DFT results

hexagonal CaHgPbSe₃ [P6̄, no. 174] was studied in HSE06, where its computed band-gap energy equals 0.7 eV.

Within rev-vdW-DF2, NbV4Si3 [I4/mcm] is found to have a computed band-gap energy of 0.0 eV.

A two-dimensional crystal of HfZrTiSe₆ (strained -0.75% along both in-plane axes) was studied in HSE06 (remark: doubtful: the step to a band edge, which was taken from another method's bands, may not hold here), where its computed band-gap energy equals 0.6 eV.

Within r2SCAN, tetragonal Ba₂HfPbO₆ [P4/mmm, no. 123] (under 2.5 GPa) is found to have a computed band-gap energy of 0.9 eV.

Within PBE0@PBE, monoclinic Zr₂N₂O [P2₁/m, no. 11] ((001) biaxial strain, ε = +1.5%) is found to have a computed band-gap energy of 2.9 eV.

trigonal NbMo₂S₃Se₃ [P3m1, no. 156] ((0001) biaxial strain, ε = +1.5%) was studied in r²SCAN+D3(BJ), where its computed band-gap energy equals 0.0 eV.

hexagonal LiInO₂ [P6̄m2, no. 187] (under a pressure of 4 GPa, starting symmetry P6̄m2) was studied in PBE, where its computed band-gap energy equals 0.6 eV. In the lab, LiInO2 (I41/amd) shows an optical gap of 4.0 eV (from a Tauc plot, at an unstated temperature, by diffuse reflectance, on a powder).

tetragonal Ga₄AlSb₅ [I4̄, no. 82] was studied in PBEsol (remark: doubtful: the gap is so narrow that the bands may be crossed or inverted), where its computed band-gap energy equals 0.0 eV. In experiments on Al0.2Ga0.8Sb (alloy, F-43m), the band gap is 0.94 eV (300 K, cast ingot, p-type 8.6e17 to 2.8e18 cm-3, optical).

Na3As-type Na₃Sb ((0001) biaxial strain, ε = -0.8%) was studied in RPBE, where its computed band-gap energy equals 0.4 eV. Experiment gives Na3Sb (hexagonal, P63/mmc) a band gap of 1.1 eV (n-type photocathode).

rhombohedral CsCdCl₃ [R3m, no. 160] (at the lattice parameters of CsGeCl₃) was studied in HSE06@PBE, where its computed band-gap energy equals 3.1 eV. Measurements on unstrained CsCdCl3 (P63/mmc) find an optical gap of 4.75 eV (optical absorption).

Janus SnSSe was studied in GW (G0W0 from PBE), where its computed band-gap energy equals 1.4 eV. As measured, SnSSe (alloy, P-3m1) has a band gap of 1.59 eV (nanostructure, diffuse reflectance).

Within HSE06, hexagonal CdS [P6₃mc, no. 186] (+1% (101̄0) biaxial strain, out-of-plane dimension fixed) is found to have a computed band-gap energy of 2.0 eV. Experimentally, unstrained CdS (sphalerite, F-43m) has a band gap of 2.4 eV.

Within HSEsol, Sn2ZrHfO6 [P4/mmm] is found to have a computed band-gap energy of 2.6 eV.

Within PBEsol, hexagonal Ba₃SrNb₂O₉ [P6₃/mmc, no. 194] (+0.75% [11̄00] uniaxial strain) is found to have a computed band-gap energy of 3.4 eV.

monoclinic GaAl₂B₃N₆ [Cm, no. 8] (+1.5% [010] uniaxial strain) was studied in PBE+D3(BJ), where its computed band-gap energy equals 1.7 eV.

Within PBEsol, monoclinic Ge₄SSeTe₂ [C2/m, no. 12] is found to have a computed band-gap energy of 0.0 eV.